CdZnSe2 (R3m)
functional: PBEsol+D3
volume: 25.1 Å³ per atom

AuCuAl4 (Cccm), +1.2% uniaxial strain along [100]
functional: MACE-MPA-0 (machine-learned potential)
volume: 16.4 Å³ per atom

InAg (P$\bar{6}$m2)
functional: r2SCAN
volume: 20.6 Å³ per atom

ZrGeSiO$_6$ (P2), at a pressure of 10 GPa
functional: PET-OMat-S (machine-learned potential)
volume: 16.6 Å³ per atom

ordered In$_{0.5}$Al$_{0.5}$As$_{0.5}$Sb$_{0.5}$ (Pmm2), (001)-plane biaxial strain: +1.2%
functional: PET-MAD-S 1.6 (machine-learned potential)
volume: 29.0 Å³ per atom

ZnCd$_2$Te$_3$ (P3m1), (0001)-plane biaxial strain: -3.6%
functional: PBE
volume: 32.4 Å³ per atom

LaYAl2O6 (P4/mmm)
functional: PBEsol
volume: 10.3 Å³ per atom

InB$_5$P$_6$ (Amm2)
functional: GFN1-xTB (tight binding)
volume: 17.5 Å³ per atom

Al$_2$FeBa$_2$O$_6$ (C2/m)
functional: PBE+U
volume: 15.1 Å³ per atom

AlB2-type scandium diboride, +1% axial strain in the [11$\bar{2}$0] direction
functional: SevenNet-l3i5 (machine-learned potential)
volume: 10.1 Å³ per atom
expt.: unstrained ScB2 (P6/mmm): volume = 10.08 Å³/atom (diffraction)

Sc5AlN6 (C2/m)
functional: PBEsol
volume: 10.7 Å³ per atom

Sn$_3$Zn$_2$HgP$_6$ (P$\bar{4}$m2), (110)-plane biaxial strain: -2%
functional: PW91
volume: 24.1 Å³ per atom

Janus SnSSe
functional: r2SCAN+D3(BJ)
volume: 24.5 Å³ per atom

SnHfSr$_2$O$_6$ (P4/mmm)
functional: LDA
volume: 13.2 Å³ per atom

HgCd$_2$Se$_3$ (I$\bar{4}$m2)
functional: PBE
volume: 29.6 Å³ per atom

Sc$_4$C$_2$Ge (R3m)
functional: LDA
volume: 17.8 Å³ per atom